- CsCl-type ruthenium aluminide, -0.8% uniaxial strain along [001]: GGA-PBE (remark: without LO-TO splitting) highest optical phonon frequency at Γ 311 cm⁻¹
- SnGeO4 [#65], +0.75% shear strain between [010] and [001]: GGA-PBEsol (remark: without LO-TO splitting) highest optical phonon frequency at Γ 731 cm⁻¹
- β-germanium nitride [#176], +1.6% uniaxial strain along [0001], other dimensions held: GGA-PBE (remark: without LO-TO splitting) highest optical phonon frequency at Γ 848 cm⁻¹; vs lab value: unstrained Ge3N4 (Fd-3m): highest zone-centre phonon 856 cm⁻¹ (powder, Raman spectroscopy)
- palladium diphosphide [#15]: GGA-PBE (remark: without LO-TO splitting) highest optical phonon frequency at Γ 443 cm⁻¹
- SnSi3CGe3 [#160]: PET-OMat-S (machine-learned potential) (remark: without LO-TO splitting) highest optical phonon frequency at Γ 543 cm⁻¹
- BaAg2Se2 [I4/mmm], +2% biaxial strain in the (001) plane: SevenNet-0 (machine-learned potential) (remark: without LO-TO splitting) highest optical phonon frequency at Γ 138 cm⁻¹
- rock-salt scandium arsenide: GGA-PBE (remark: without LO-TO splitting) highest optical phonon frequency at Γ 233 cm⁻¹
- SnGeS2 [#123]: LDA (remark: without LO-TO splitting) highest optical phonon frequency at Γ 186 cm⁻¹
- HgZnTe2 [#160]: Stillinger-Weber (force field) (remark: without LO-TO splitting) highest optical phonon frequency at Γ 266 cm⁻¹
- CdHgS2 [#115], -2.25% biaxial strain in the (001) plane: r²SCAN (remark: without LO-TO splitting) highest optical phonon frequency at Γ 288 cm⁻¹
- CuPt-ordered InGaP2 [R3m], at 1 GPa: MACE-MPA-0 (machine-learned potential) (remark: without LO-TO splitting) highest optical phonon frequency at Γ 347 cm⁻¹; vs lab value: InGaP2 (alloy, F-43m) at ambient pressure: highest zone-centre phonon 372 cm⁻¹ (infrared transmission)
- L12 NbCo3 [#221]: GGA-PBEsol (remark: without LO-TO splitting) highest optical phonon frequency at Γ 267 cm⁻¹
- Ge3Si5 [#25], +3% biaxial strain in the (001) plane: PET-OMat-S (machine-learned potential) (remark: without LO-TO splitting) highest optical phonon frequency at Γ 458 cm⁻¹
- MgZnO2 [#26], +2% uniaxial strain along [100]: GGA-PBEsol (remark: without LO-TO splitting) highest optical phonon frequency at Γ 544 cm⁻¹
- Mg2SSe [P-4m2], +0.5% uniaxial strain along [110]: GGA-PBEsol (remark: without LO-TO splitting) highest optical phonon frequency at Γ 325 cm⁻¹
- MnCoAlSn [#216]: PET-OMat-S (machine-learned potential) (remark: without LO-TO splitting) highest optical phonon frequency at Γ 269 cm⁻¹
- Si3N4 [Fd-3m], on the lattice of Ge3N4: GGA-PBE (remark: without LO-TO splitting) highest optical phonon frequency at Γ 707 cm⁻¹; vs lab value: unstrained Si3N4 (P63/m): highest zone-centre phonon 1047 cm⁻¹ (Raman)
- Sc2Ge2Te5 [P-3m1]: rVV10 (remark: without LO-TO splitting) highest optical phonon frequency at Γ 227 cm⁻¹
- rock-salt titanium nitride, +2.4% biaxial strain in the (001) plane: MEAM (force field) (remark: without LO-TO splitting) highest optical phonon frequency at Γ 523 cm⁻¹
- CuAgCl2 [#115], at 1 GPa: GGA-PBEsol (remark: without LO-TO splitting) highest optical phonon frequency at Γ 250 cm⁻¹
- Ge2TiO6 [I4/mmm]: MACE-MPA-0 (machine-learned potential) (remark: without LO-TO splitting) highest optical phonon frequency at Γ 625 cm⁻¹
- CsLaSb2O7 [P4/mmm]: SevenNet-l3i5 (machine-learned potential) (remark: without LO-TO splitting) highest optical phonon frequency at Γ 804 cm⁻¹
- germanium carbide [#194], at 1.5 GPa: rev-vdW-DF2 (remark: without LO-TO splitting) highest optical phonon frequency at Γ 852 cm⁻¹
- IrRh2Al3 [Cmmm]: PET-OMAD-S (machine-learned potential) (remark: without LO-TO splitting) highest optical phonon frequency at Γ 349 cm⁻¹